First-principles data

* Cs<sub>2</sub>CuF<sub>6</sub>Mo (Fm-3m): r²SCAN+U (remark: the magnetic order is undecided) largest site-resolved magnetic moment 1.78 μB, saturation magnetization 0.00 T, energy by which FM order is favored over the best competing order 0.0 meV per magnetic atom
* silver aluminum selenide (P3m1): HSE06 hybrid DFT computed direct band gap 2.01 eV, crystallographic density D<sub>x</sub> 5.66 g/cm³, signed distance to the hull of all other phases (positive above) 95 meV atom⁻¹ [experiment: AgAlSe2 (I-42d): band gap 2.5 eV; AgAlSe2 (chalcopyrite, I-42d): density 4.99 g/cm³ (298 K)]
* Mn<sub>3</sub>S<sub>4</sub> (P-1): r2SCAN meta-GGA largest site-resolved magnetic moment 4.18 μB, saturation magnetization 0.00 T, energy by which FM order is favored over the best competing order -87 meV per magnetic atom
* antiperovskite Rb3AuO (Pm-3m): r2SCAN meta-GGA ΔE<sub>f</sub> -0.8 eV per atom
* HoNbO<sub>6</sub>Sr<sub>2</sub> (I4/m): r2SCAN meta-GGA (remark: 4f moments left out) magnetic moment 0.0 μB per atom
* tungsten diselenide (C2/m): DFT (PBE) ΔE<sub>f</sub> -0.5 eV per atom [experiment: WSe2 (P63/mmc): formation enthalpy -185.5 kJ/mol (powder, 298.15 K, fluorine combustion calorimetry)]
* tetragonal double perovskite strontium zinc tungstate: HSEsol computed E<sub>g</sub> 4.6 eV
* VBrF2 (I41/amd): r²SCAN+U+rVV10 ΔE<sub>f</sub> -2.5 eV per atom